{"compound": "tetragonal GeO2(110) on top of cubic GaN(110), fit 2", "method": "r2SCAN+rVV10", "work of separation [J/m²]": 0.608, "shortest distance across [Å]": 2.04, "interface dipole [eV]": 0.219}
{"compound": "cubic Ta2WZn", "space_group": "#225", "method": "DFT-r2SCAN", "shear modulus [GPa]": 70, "Young's modulus [GPa]": 188}
{"compound": "fcc Al(110) on top of rhombohedral NaHF2(01-12)", "method": "r2SCAN+rVV10", "remark": "this method failed a lab check: work of separation", "work of separation [J/m²]": 0.297}
{"compound": "fluorite CaF2(111)/hexagonal ZnO(0001)A junction", "method": "r2SCAN+rVV10 with HSE06 band edges", "valence offset (film less substrate) [eV]": -1.58, "conduction offset (film less substrate) [eV]": 5.39}
{"compound": "Im-3m Fe(100) on Fm-3m KBr(100)", "method": "r2SCAN+rVV10", "remark": "this method failed a lab check: work of separation", "work of separation [J/m²]": 0.382}
{"compound": "Ti2N(110)–V(110) interface", "method": "r2SCAN+rVV10", "work of separation [J/m²]": 4.15, "work of adhesion (at most twice the metal's surface energy) [J/m²]": 4.15, "contact angle [degrees]": 65.2, "spacing [Å]": 1.21}
{"compound": "orthorhombic CaTiO3(001)/monoclinic LaTaO4(001) junction, fit 2", "method": "r2SCAN+rVV10 with HSE06 band edges", "valence offset (film less substrate) [eV]": -0.612, "conduction offset (film less substrate) [eV]": -1.68}
{"compound": "cubic Si(110) on top of rhombohedral Y6WO12(10-11), fit 3", "method": "r2SCAN+rVV10", "work of separation [J/m²]": 1.77, "shortest distance across [Å]": 1.70, "interface dipole [eV]": 2.07}
{"compound": "P-3m1 MgBr2(0001) on Cmcm DyCl3(021)", "method": "r2SCAN+rVV10 with HSE06 band edges", "remark": "4f levels left out", "valence offset (film less substrate) [eV]": 0.673, "conduction offset (film less substrate) [eV]": 1.35}
{"compound": "fcc Al(100) on top of cubic HfO2(110), fit 4", "method": "r2SCAN+rVV10", "remark": "this method failed a lab check: work of separation", "work of separation [J/m²]": 1.23}
{"compound": "Pb-terminated PbTiO3(100)–CuPd(110) interface", "method": "r2SCAN+rVV10", "remark": "this method failed a lab check: a work of adhesion's change between two substrates", "work of separation [J/m²]": 1.21, "work of adhesion (at most twice the metal's surface energy) [J/m²]": 1.21, "contact angle [degrees]": 112}
{"compound": "rock-salt MgO(100) on top of tetragonal Cu2HgSiTe4(001)", "method": "r2SCAN+rVV10", "work of separation [J/m²]": 0.551, "shortest distance across [Å]": 2.02, "interface dipole [eV]": -1.15}
{"compound": "CaF2(110)–TiN(001) interface", "method": "r2SCAN+rVV10 with HSE06 band edges", "electron barrier [eV]": 2.50}
{"compound": "cubic LuS(100) on top of orthorhombic SrSnO3(101), fit 2", "method": "r2SCAN+rVV10", "shortest distance across [Å]": 2.01, "interface dipole [eV]": -0.548}
{"compound": "Pm-3m PbTiO3(110) on R-3c LaAlO3(10-14), fit 2", "method": "r2SCAN+rVV10", "work of separation [J/m²]": 3.16, "shortest distance across [Å]": 1.90, "interface dipole [eV]": -1.33}
{"compound": "Ti2CCl2 contact to 1L-Bi2Se3", "method": "r2SCAN+rVV10", "unrelaxed work of separation [J/m²]": 0.247, "spacing [Å]": 3.37, "work function of the contact [eV]": 4.45, "change of vacuum level on adding the sheet [eV]": 0.347}
{"compound": "cubic BaO(100) on top of tetragonal Ga2AsP(001) [zincblende (100)]", "method": "r2SCAN+rVV10", "work of separation [J/m²]": 1.22, "shortest distance across [Å]": 1.90, "interface dipole [eV]": -3.04}
{"compound": "cubic LiCl(100)/cubic ZrO2(111) junction", "method": "r2SCAN+rVV10 with HSE06 band edges", "valence offset (film less substrate) [eV]": 0.0190, "conduction offset (film less substrate) [eV]": 2.92}
{"compound": "trigonal ZnCr4AsS4", "space_group": "#156", "method": "DFT-r2SCAN", "volume [Å³/atom]": 17.1}
{"compound": "tetragonal SnO2(100)/cubic Si(110) junction, fit 2", "method": "r2SCAN+rVV10 with HSE06 band edges", "valence offset (film less substrate) [eV]": -2.96, "conduction offset (film less substrate) [eV]": -1.22}
{"compound": "cubic HfC(100) on top of orthorhombic AlGaN2(100) [wurtzite (11-20)], fit 2", "method": "r2SCAN+rVV10", "shortest distance across [Å]": 2.15, "interface dipole [eV]": -0.300}
{"compound": "monoclinic Lu2SiO5(20-1)/monoclinic Y2SiO5(20-1) junction", "method": "r2SCAN+rVV10 with HSE06 band edges", "valence offset (film less substrate) [eV]": 0.147, "conduction offset (film less substrate) [eV]": 0.103}
{"compound": "hexagonal NbSe2(0001) on top of trigonal TiSe2(0001)", "method": "r2SCAN+rVV10", "work of separation [J/m²]": 0.375, "shortest distance across [Å]": 3.55, "contact potential [eV]": 0.342}
{"compound": "alpha-WC", "method": "DFT-r2SCAN", "volume [Å³/atom]": 10.4, "experimental value": "volume 10.38 Å³/atom (300 K, diffraction)"}
{"compound": "fcc Au(110) on top of orthorhombic MoO3(100)", "method": "r2SCAN+rVV10", "shortest distance across [Å]": 2.27, "interface dipole [eV]": -1.59}
{"compound": "fcc Au(111) on top of rhombohedral NdAlO3(11-20)", "method": "r2SCAN+rVV10", "shortest distance across [Å]": 2.36, "interface dipole [eV]": 0.725}
{"compound": "monolayer PtSSe stacked on monolayer ZrS2", "method": "r2SCAN+rVV10 with HSE06 band edges", "electron barrier from the lower sheet into the upper [eV]": 1.03}
{"compound": "rock-salt LiH(100)/monoclinic Al2O3(100) junction", "method": "r2SCAN+rVV10 with HSE06 band edges", "valence offset (film less substrate) [eV]": 1.97, "conduction offset (film less substrate) [eV]": -0.704}
{"compound": "Cmcm CaSO4(001) on I41/amd ZrSiO4(100)", "method": "r2SCAN+rVV10 with HSE06 band edges", "valence offset (film less substrate) [eV]": 0.472, "conduction offset (film less substrate) [eV]": 2.20}
{"compound": "tetragonal Na2FeAlO4", "space_group": "#76", "method": "r2SCAN+U", "formation energy [eV/atom]": -2.32}
{"compound": "monolayer BiTeBr stacked on monolayer phosphorene", "method": "HSE06 with r2SCAN's spin-orbit shift", "remark": "unreliable, as it has next to no gap", "calculated lower sheet's gap [eV]": 1.55}
{"compound": "cubic Zr2OsZn", "space_group": "#225", "system": "partner: sapphire(0001)", "method": "DFT-r2SCAN", "work of adhesion to sapphire(0001) by r2SCAN [J/m²]": 3.20, "wetting ratio with sapphire(0001) by r2SCAN": 0.88}